Sr3Sb2P (P-62m), +1.2% shear strain between [1-100] and [11-20] by DFT (r2SCAN) → computed min. direct gap 1.133 eV
HgPtF6 (R-3) by r2SCAN-L → average electron effective mass 2.07 m_e
Pd2AlSi (P21/c) by PET-MAD-S 1.6 (machine-learned potential) → bulk modulus B$_{0}$ 139 GPa
Be$_{4}$NaP$_{3}$ (#166) by SevenNet-l3i5 (machine-learned potential) → frequency of the lowest Γ-point optical mode (negative values denote imaginary frequencies) 108.3 1/cm
Co2Ti3Ge4 (C2/m) by PET-OMat-S (machine-learned potential) → frequency of the lowest Γ-point optical mode (negative values denote imaginary frequencies) 94.50 1/cm
MoSiGe (#153), +1.5% isotropic strain within the (11$\bar{2}$0) plane by hybrid DFT (HSE06) → computed min. direct gap 0.952 eV
Au$_{2}$Ag$_{7}$ (#139) by DFT (PBEsol) → formation energy 0.0 eV per atom
TaCsCl$_{6}$ (#216) by SCAN → volume per atom 33 Å³ per atom
SnZnAg$_{2}$S$_{2}$Te$_{2}$ (#39) by MACE-MPA-0 (machine-learned potential) → volume per atom 28 Å³ per atom
Mo2WCo5Ni4 (Pmm2), at 4 GPa by MS2 → DOS within ~0.4 eV of E$_{F}$ 1.152 states/eV per atom
NiSrSe$_{3}$ (#186) by OFR2 → volume per atom 22 Å³ per atom
Zn$_{3}$Hg$_{2}$S$_{2}$Te$_{3}$ (#160), under uniaxial strain of -1.5% in the [1$\bar{1}$00] direction by N12 → energy difference ΔE with respect to the unstrained lattice 0.887 meV per atom, tension-positive uniaxial stress -0.701 GPa
Ba4Pt (Pm-3m) by DFT (r2SCAN) → Poisson's ratio (Voigt–Reuss–Hill average) 0.259, polycrystalline longitudinal elastic wave velocity v$_{l}$ 2.554 km/s, shear sound speed (polycrystalline) 1.457 km/s, Debye characteristic temperature from elastic data 129.3 K
SrZrO3 (Cmcm), +5.4% shear strain between [100] and [001] by WC → computed band gap 3.4 eV
Al$_{6}$Cu$_{2}$CoIr (#164), ordered P$\bar{3}$m1 structure with 33% unlike-atom pairs by MACE-MPA-0 (machine-learned potential) → volume per atom 15 Å³ per atom
SiCN2 (Pmn21) by rev-vdW-DF2 → computed min. direct gap 2.349 eV
IrRuO$_{4}$ (#65), +3% [010] uniaxial strain, lateral dimensions fixed by DFT (r2SCAN) (remark: doubtful) → energy difference ΔE with respect to the unstrained lattice 13.73 meV per atom
Co$_{3}$ZrHf$_{2}$ (#123) by N12 → DOS within ~0.2 eV of E$_{F}$ 1.092 states/eV per atom, near-E$_{F}$ spin polarization -15.05 %, maximum local spin moment 0.565 μB, MCA energy (positive for easy-axis anisotropy) -0.004 meV per atom, K$_{u}$ -0.046 MJ/m³, μ$_{orb}$ of the most magnetic element 0.034 μB
CaLaGeSn (#38) by hybrid DFT (HSE06) → computed band gap 0.0 eV
AlBSb$_{2}$ (#160) by MACE-MPA-0 (machine-learned potential) → volume per atom 24 Å³ per atom
Al$_{4}$Pt$_{2}$Mo (#166), at the lattice parameters of CrPt$_{2}$Al$_{4}$ by optB88-vdW → DOS within ~0.4 eV of E$_{F}$ 0.638 states/eV per atom
Cu$_{2}$Y$_{2}$Mg (#127) by hybrid DFT (HSE06) → DOS within ~0.2 eV of E$_{F}$ 0.914 states/eV per atom
MgTiO3 (Cmcm) by DFT (PBEsol) → bulk modulus B$_{0}$ 180 GPa [experimental value: MgTiO3 (R-3): bulk modulus 161 GPa (single crystal, high-pressure single-crystal X-ray diffraction)]
Zn$_{3}$FeY$_{4}$ (#123) by DFT-LDA → DOS within ~0.2 eV of E$_{F}$ 1.107 states/eV per atom, near-E$_{F}$ spin polarization -19.70 %, maximum local spin moment 0.999 μB
Cu$_{4}$KRbCl$_{4}$I$_{2}$ (#6), +3% isotropic strain within the (100) plane by DFT (r2SCAN) → volume per atom 27 Å³ per atom
Rh$_{4}$La$_{3}$Ge$_{4}$ (#71) by vdW-DF-cx → DOS within ~0.4 eV of E$_{F}$ 0.576 states/eV per atom
ordered CaS$_{0.5}$Se$_{0.5}$ (#122) by DFT (PBEsol) → formation energy -1.8 eV per atom
Al$_{2}$AuPd (#12) by DFT (PBEsol) → formation energy -0.6 eV per atom
ordered In$_{0.5}$Al$_{0.5}$Te (#160) by DFT (r2SCAN) → formation energy -0.4 eV per atom
AlPdF$_{6}$ (#12) by r2SCAN+rVV10 (remark: doubtful: the average over energy may be far from the value at the Fermi level itself, and can even change the other way) → DOS within ~0.2 eV of E$_{F}$ 0.672 states/eV per atom
Hf$_{2}$VTiS$_{8}$ (#164) by r2SCAN+D3(BJ) → volume per atom 20 Å³ per atom
Ga$_{4}$CdAs$_{4}$Se (#160), under uniaxial strain of +2% in the [11$\bar{2}$0] direction by hybrid DFT (HSE06) → lattice parameter c 50.32 angstrom, density 5.293 g cm⁻³, mean NN distance 2.474 angstrom, shortest Ga–neighbor distance in the first coordination shell 2.431 angstrom, distance from gallium to the furthest atom in its first coordination sphere 2.488 angstrom, strain averaged over the two transverse directions -0.450 %